DFT results

We ran LDA on Sr₂CaBN₃(110) surface (space group P4/mmm) (13.0 Å thick film) and found that its calculated band gap is 0.92 eV.

We ran HSE06 on AcHO2 (space group P21) and found that its calculated band gap is 4.99 eV.

We ran HSE06 on Ba₃Ca (space group P6̄m2) and found that its calculated band gap is 0.00 eV.

When AgZnVO₄ (space group I4̄) is calculated with HISS, the calculated band gap is 4.72 eV.

When a (110) film of RuPdGa2 (about 9 Å thick, with In for the outermost Ga) is calculated with HISS, the calculated band gap is 0.00 eV.

We ran GW (G0W0@r2SCAN) on a nanosheet of CdCl2-type cobalt(II) chloride (3-layer slab) and found that its calculated band gap is 4.35 eV. In the lab, CoCl2 (R-3m) shows a band gap of 3.9 eV (film, 1 layer, scanning tunnelling spectroscopy at low temperature).

When Ti₂RuNiGe₂(100) surface (space group Pmn2₁) (5.7 Å thick film) is calculated with HSE03, the calculated band gap is 0.00 eV.

When a (001)-oriented surface of PtS₂ (platinum(IV) sulfide) (space group Fd3̄m) (10.0 Å thick film) is calculated with HSE06, the calculated band gap is 1.09 eV. Measurements on bulk PtS2 (P-3m1) find a band gap of 0.95 eV (layer-type structure).

When SrRh₂Sn₂(101) surface (space group I4/mmm) (12.3 Å thick film) is calculated with PBEsol, the calculated band gap is 0.00 eV.

When Ti₅ZnSb₂(101) surface (space group I4/mcm) (11.4 Å thick film) is calculated with OFR2, the calculated band gap is 0.00 eV.

We ran HSE06 on Y4Ga3Au (space group Cm) and found that its calculated band gap is 0.00 eV.

We ran B3LYP on ScTaO4 (space group Cmmm) and found that its calculated band gap is 4.49 eV.

When Ta₄W₃Mo₄(110) surface (space group C2/m) (8.9 Å thick film) is calculated with r2SCAN+SOC, the calculated band gap is 0.00 eV.

When TaRuSi(010) surface (space group Pnma) (5.8 Å thick film) is calculated with r2SCAN+SOC, the calculated band gap is 0.00 eV. Measurements on bulk TaRuSi (oI36, Ima2) find a band gap of 0 eV (a metal, no gap).

When Ag₅Al (space group P6̄2m) is calculated with HSEsol, the calculated band gap is 0.00 eV.

We ran HISS on Mg₆Pt₅Ag(001) surface (space group P2/m) (20.5 Å thick film) and found that its calculated band gap is 0.00 eV.

When a (10-10) film of Sc3RhAl3Sn2 (about 12 Å thick (on the ordered crystal's own axes)) is calculated with HSE06, the calculated band gap is 0.00 eV.

When a (110)-oriented slab of Hf₂MnRh (slab thickness of about 9 Å) is calculated with HSE06, the calculated band gap is 0.00 eV.

When PdNiF₆(101̄0) surface (space group R3̄) (5.7 Å thick film) is calculated with HSE06, the calculated band gap is 0.00 eV.

When a nanosheet of AlSCl (space group P3m1) (2-layer slab) is calculated with SG4, the calculated band gap is 2.05 eV.

We ran HISS on the (10-10) surface of RbKNaSb (space group P-3m1) (4.9 Å film) and found that its calculated band gap is 0.65 eV.

When BaPd₂Al₅(010) surface (space group Immm) (7.3 Å thick film) is calculated with HSE06, the calculated band gap is 0.00 eV.

When Pt₇Pd₂ (space group P3̄1m) is calculated with HSE06, the calculated band gap is 0.00 eV.

When GaB₂P₂Sb(112̄0) surface (space group P3m1) (7.2 Å thick film) is calculated with HSE06, the calculated band gap is 0.93 eV.